| crystal | space group | case | method | remark | result | experiment |
|---|---|---|---|---|---|---|
| titanium trisulfide | P2_1/m, monoclinic | nanosheet, 2L | HSE | doubtful: the run may have ended in a false, metastable or unconverged electronic or spin state | electron affinity χ 4.74 eV | - |
| AlGa5P3As3 | P1, triclinic | neutral Al-on-P antisite (site 3 of 3), 36-atom cell, μi = μi(pure element) | RPBE | doubtful: it includes the strain energy of another functional's geometry | formation energy 3.12 eV | - |
| ordered PbHf0.5Ti0.5O3 | I4/m, tetragonal | - | GGA-PBEsol | doubtful | CBM effective mass 0.83 m0 | - |
| AgNaCl2 | P4/mmm, tetragonal | - | GGA-PBEsol | - | harmonic average of the effective mass of holes over crystal directions 0.651 m0 | - |
| Cd2ZnS2Se | P3m1 | - | DFT-LDA | - | theoretical band gap 0.36 eV | - |
| Cd2HgS2Se | P3m1, trigonal | In-for-Cd substitution (next to 3 S and 1 Se), 12.5% In-doped | GGA-PBE | - | a-axis lattice constant 4.291 Å; c 10.53 Å; ⟨dNN⟩ (dopant site, 4-fold coordination) 2.606 Å; atomic volume change ΔΩ/Ω0 1.343 % | - |
| ordered W0.5Mo0.5SSe | P3m1, trigonal | - | GFN1-xTB (tight binding) | - | theoretical largest spacing between adjacent energy levels near the Fermi level 1.010 eV; theoretical energy gap between occupied and unoccupied states 1.010 eV | W0.5Mo0.5SSe (alloy, P63/mmc): optical gap 1.74 eV (nanostructure, UV-Vis absorbance) |
| zirconium digermanide | Cmcm, orthorhombic | (010)-oriented surface, d_slab = 22.3 Å | GGA-PBEsol | - | surface energy γ 1.45 J/m² | - |
| PtRu5 | Pmmn, orthorhombic | - | r²SCAN | - | a-axis lattice constant 2.724 Å; lattice parameter b 12.93 Å; c 4.712 Å; D_calc 14.02 g/cc; avg. NN distance rNN 2.630 Å; shortest nearest-neighbor distance 2.590 Å | - |
| lithium selenide | Immm, orthorhombic | neutral F at an interstitial site, biaxially strained by +0.5% in the (110) plane, supercell of 24 atoms, lithium-rich | r²SCAN | doubtful: it includes the strain energy of another functional's geometry | formation energy -1.86 eV | - |
| Ge2WCrTe6 | R3, rhombohedral | nanosheet, 1L nanosheet | DFT-LDA | doubtful: it includes the strain energy of another functional's geometry | enthalpy of formation 0.20 eV/atom | - |
| FePO3 | R3m, rhombohedral | neutral P vacancy, supercell size: 40 atoms | GGA-PBEsol | - | theoretical largest spacing between adjacent energy levels near the Fermi level 0.396 eV; theoretical energy gap between occupied and unoccupied states 0.000 eV | - |
| dicalcium nitride | - | film with its surfaces parallel to the (11-20) planes, approximately 9 Å thick, with Sr on the outermost Ca sites | GGA-PBEsol | - | density of states N(E) averaged over approximately EF ± 0.2 eV 0.388 states/eV per atom | - |
| ordered Sn1.5GeSi0.5N4 | C2/m, monoclinic | - | r²SCAN | - | theoretical largest spacing between adjacent energy levels near the Fermi level 1.513 eV; theoretical energy gap between occupied and unoccupied states 1.513 eV | - |
| nickel | - | film with its surfaces parallel to the (0001) planes, approximately 10 Å thick, with Cu on the outermost Ni sites | GGA-PBEsol | - | avg. NN distance rNN 2.447 Å; out-of-plane distance between the outermost atoms 8.106 Å; minimum distance d_min from a substitution site to any atom in the rest of the slab 2.492 Å | - |
| ordered Zr0.5Ti0.5O2 | P2/c, monoclinic | (001)-oriented surface, d_slab = 7.7 Å | DFT-LDA | doubtful: it includes the strain energy of another functional's geometry | surface energy γ 1.35 J/m² | - |
| ScYN2 | P4/mmm, tetragonal | (110)-oriented surface, d_slab = 7.0 Å | PW91 | doubtful: it includes the strain energy of another functional's geometry | surface energy γ 0.92 J/m² | - |
| ordered MnS0.5Te0.5 | R3m, rhombohedral | - | PET-OMat-S (machine-learned potential) | - | incompressibility 26 GPa | - |
| ordered Ba0.5Sr0.5SnO2 | P2_1, monoclinic | - | GGA-PBEsol | - | CBM effective mass 0.69 m0 | - |
| Al2Ti | I4_1/amd, tetragonal | (001)-oriented surface, d_slab = 18.1 Å | PET-OMat-S (machine-learned potential) | - | surface energy γ 1.54 J/m² | - |
| GaAlIn4As6 | Cm, monoclinic | (010)-oriented surface, d_slab = 18.9 Å | GGA-PBEsol | - | electron affinity χ 4.34 eV | - |
| BiSb3Te6 | P1, triclinic | - | HSE06+D3(BJ) | - | theoretical largest spacing between adjacent energy levels near the Fermi level 0.265 eV; theoretical energy gap between occupied and unoccupied states 0.265 eV | BiSb3Te6 (alloy, R-3m): band gap 0.17 eV (FTIR absorption edge) |
| hexagonal diamond tin | P6_3/mmc, hexagonal | - | GGA-PBEsol | - | volume 34.6 Å3/atom | Sn (I41/amd): volume 27.05 Å³/atom (diffraction) |
| HgCsSb | P6_3/mmc, hexagonal | Sn-for-Sb substitution, 12.5% Sn-doped | r²SCAN | - | a-axis lattice constant 4.920 Å; c 11.70 Å; ⟨dNN⟩ (dopant site, 3-fold coordination) 2.830 Å; atomic volume change ΔΩ/Ω0 0.104 % | - |